First-principles data

PW91 run on AlWTiC (#164), neutral C_i defect, 32-atom cell, from the pure elements (remark: doubtful: it includes the strain energy of another functional's geometry) finished: formation enthalpy = 1.4 eV
PBE run on ordered Al0.5Ga0.5N(11-20) surface (#156), 4.7 Å film finished: CBM depth below vacuum = 3.8 eV
PBE run on SnMn3 (#194) (remark: doubtful) finished: density of states within about 0.2 eV of the Fermi energy = 0.779 states/eV per atom, spin polarization around the Fermi energy = -7.01 %
r2SCAN run on Zn3MgGe2Si2N8 (#1) finished: excess enthalpy over a mechanical mixture of P21 Zn2GeSiN4 and P21 Mg2GeSiN4 = -2.081 meV atom⁻¹
vdW-DF-C09 run on δ′-NbN (#194), P_N defect, 1 in 18 (remark: doubtful: it includes the strain energy of another functional's geometry) finished: ΔE_sub = 4.3 eV
r2SCAN run on Sr2ZnWO6 (P21/c), (010) surface, 11.2 Å film (remark: doubtful: it includes the strain energy of another functional's geometry) finished: surface energy = 1.4 J/m2
PBE run on FeBi2ScO6 (#146) finished: maximum site-projected spin moment = 4.138 Bohr magnetons
PBEsol run on Al2Ga2Sr (#44), neutral Sr_Al defect (5-fold site), 25-atom cell finished: density of states within about 0.4 eV of the Fermi energy = 0.264 states/eV per atom
r2SCAN run on Zr6CN5 (#12) finished: E_form = -1.9 eV/atom
PBEsol run on Mn3SeTe2 (#164), neutral Mn_Te defect, 24-atom cell (remark: doubtful) finished: avg. 1NN radial relaxation around the defect (+ outward, − inward) = -0.404 angstrom, maximum host-atom displacement Δr_max = 0.663 angstrom
PBEsol run on Li (Fm-3m) finished: cell volume per atom = 20 A^3/atom [experiment: volume = 21.35 Å³/atom (diffraction)]
PBE run on AlIn3P3As (#6), neutral Va_In defect (site 1 of 3), 32-atom cell (remark: doubtful: the moment doesn't fit the electron count, so bands are partly filled on this k-mesh) finished: M_tot per cell = 1.323 Bohr magnetons, maximum site-projected spin moment = 0.222 Bohr magnetons
PBEsol run on TaNaN2 (#166), neutral Va_Ta defect, 28-atom cell, from the pure elements (remark: doubtful) finished: formation enthalpy = 11.5 eV
PBEsol run on SrSi2(11-20) surface (#164), 4.0 Å film finished: workfunction = 3.8 eV
PBE run on fcc Co(1 1 0) surface, 9.8 Å film (remark: doubtful) finished: surface energy = 2.9 J/m2 [experiment: Co (Fm-3m): mean surface energy = 1.95 J/m² (solid at melting point)]
PBEsol run on Zn2CdMg2O5 (#8), neutral Va_Mg defect (site 2 of 2), 30-atom cell finished: calculated widest DOS gap near the Fermi level E_F = 1.202 eV, calculated highest occupied to lowest unoccupied eigenvalue gap = 0.000 eV